Formula, Symmetry, System, Functional, Remark, Result, measured
TiAsCl, P3m1, -, PET-OMAD-S+D3(BJ) (machine-learned potential), -, lowest ω_opt(Γ) (< 0 if imaginary) 164.7 cm^-1, -
cadmium orthosilicate (Cd₂SiO₄), I4/mmm, in the Ca₂SiO₄ lattice, GW (G0W0 from PBE), -, computed minimum direct band gap 3.038 eV, -
titanium monosilicide (TiSi), Fm3̄m, -, LDA, without LO-TO splitting, highest Γ-point phonon frequency 420 cm^-1, -
GeSn₅N₈, I4̄, -, PBE, -, volume 14.7 Å3/atom, -
MoWS₂Se₂, -, "two-dimensional (2D) nanosheet, +1.5% in-plane biaxial strain", PBE, -, ionization potential (IP) 5.50 eV, -
Al₃B₅As₈, Pm, -, rev-vdW-DF2, -, computed band gap 0.00 eV, -
W3TaS4Se4, P3m1, +1.6% biaxial strain in the (0001) plane, PBE+D3(BJ), -, volume 19.5 Å3/atom, -
Ir2Co3, Immm, "-2.25% biaxial strain in the (001) plane, other dimensions held", PBE, -, magnetization M 0.89 μB/atom, -
SnSi4C5, R3m, +0.75% biaxial strain in the (10-10) plane, GFN1-xTB (tight binding), -, computed minimum direct band gap 2.542 eV, -
CrLi₂Na₃O₄, Pmn2₁, -, r2SCAN, -, maximum local spin moment 2.760 μ_B, -
NiPd, Pmmn, FM state, revPBE, -, magnetization M 0.54 μB/atom, -
Li2AgSn, Fm-3m, -, LDA, -, volume 15.6 Å3/atom, volume 17.68 Å³/atom (diffraction)
LiNa₂S₃, Amm2, -, PBE, -, volume 21.1 Å3/atom, -
tin dioxide (SnO₂), P3₂21, -, HSEsol, -, computed band gap 3.32 eV, SnO2 (phase not stated): band gap 3.6 eV (macroscopic bulk)
GaB₂N₃, Imm2, -1.6% equibiaxial strain in (001), GW (G0W0 from PBEsol), -, computed minimum direct band gap 4.652 eV, -
PtCo₃Si₄, R3, -, GFN1-xTB (tight binding), -, lowest ω_opt(Γ) (< 0 if imaginary) 93.05 cm^-1, -
TaVGe₄, Pmc2₁, "uniaxial strain ∥ [001]: +2%, transverse dimensions constant", rSCAN, -, electronic density of states near the Fermi level (within about 0.4 eV) 0.544 states/eV per atom, -
Ga₂PCl, R3m, -, rev-vdW-DF2, -, E_f -0.39 eV atom⁻¹, -
Ge3C5, P-43m, -, LAK, -, direction-averaged hole mass m_h (harmonic mean) 0.405 mₑ, -
fcc silver, -, -, revPBE, -, volume 18.4 Å3/atom, volume 17.06 Å³/atom (diffraction)
zinc silicon nitride (ZnSiN₂), P6̄m2, -, PBE+D3(BJ), -, cell parameter a 3.142 angstrom; unit-cell edge length c 5.388 angstrom; mass per unit volume 4.379 g/cm^3; mean nearest-neighbour distance 1.814 angstrom, -
ReTiS₃Se, P3m1, under 3 GPa pressure, PBE+D3(BJ), -, change in cell volume -5.189 %, -
lithium manganese(III) oxide (LiMnO₂), P2/c, sheared by +4.5% between the [001] and [010] axes, PBE, -, magnetization M 0.00 μB/atom, -
CdPbSSe, R3m, under 2 GPa pressure, PET-OMat-S (machine-learned potential), -, lowest ω_opt(Γ) (< 0 if imaginary) 63.54 cm^-1, -